Simulation summary

DFT-r2SCAN gives AuKO<sub>2</sub> (#63) ((001) plane strained biaxially by +1.5%) a volume per atom of 19.6 Å³ per atom. As measured, unstrained AuKO2 (Pmmm) has a volume of 15.75 Å³/atom (diffraction). DFT (LDA) predicts that ordered Cs<sub>0.5</sub>K<sub>0.5</sub>Br (#166) has a volume per atom of 37.5 Å³ per atom. DFT-r2SCAN gives CoNb<sub>2</sub> (#140) a volume per atom of 15.4 Å³ per atom. DFT-HSE06 gives Bi<sub>2</sub>O<sub>2</sub>S (#164) ((0001) plane strained biaxially by -1%) a volume per atom of 18.1 Å³ per atom. PET-OMat-S (machine-learned potential) gives YLiS<sub>2</sub> (#160) a volume per atom of 21.4 Å³ per atom. DFT-r2SCAN gives ordered SrZr<sub>0.5</sub>Ti<sub>0.5</sub>O<sub>3</sub> (#12) ((001) plane strained biaxially by -1.6%) a volume per atom of 12.7 Å³ per atom. DFT-PBEsol gives ordered Mg<sub>0.5</sub>Zn<sub>0.5</sub>S (#160) ((0001) plane strained biaxially by -4.5%) a volume per atom of 19.6 Å³ per atom. MACE-MPA-0 (machine-learned potential) gives Ca2Pd2Li (Immm) a volume per atom of 22.1 Å³ per atom.